Computed values

At the DFT-HSE06 level, tetragonal Cs2In2SiSe6 [I4/mcm] shows a magnetic moment per atom of 0.00 μB per atom.

According to r²SCAN+rVV10, rhombohedral K3AgTe [R3c] has a G of 2 GPa and an E-modulus of 6 GPa.

According to DFT-r2SCAN, orthorhombic CaLu2HfSe6 [Cmcm] has a magnetic moment per atom of 0.00 μB per atom.

According to DFT-r2SCAN, tetragonal CsScAl4CTe2Se4 [I-4m2] has a G of 34 GPa and an E-modulus of 87 GPa.

According to r²SCAN+U+rVV10, monoclinic CrICl [Cm] has a maximum local magnetic moment of 3.50 μB, a magnetic polarization J of 0.00 T and an energetic preference for ferromagnetism over the lowest-lying alternative ordering of -6 meV per magnetic atom.

According to DFT-HSE06, tetragonal Cd15PbGe8Si8P32 [P-4] has a ΔEf of -0.19 eV atom⁻¹.

At the DFT (LDA) level, orthorhombic rhodium monoarsenide (RhAs) [Pnma] shows an average volume per atom of 15.0 Å³ per atom. Experiment gives it a volume of 15.09 Å³/atom (diffraction).

According to band alignment (HSE06, as a correction to r²SCAN+rVV10), the (010) facet of orthorhombic Pb2HfO6 [Pbcn] (against: Si) has a HSE06 conduction band offset relative to silicon of -1.74 eV, a HSE06 valence band offset Ev(Si) − Ev(material) of 2.69 eV and a minimum band offset relative to silicon (HSE06) of -1.74 eV.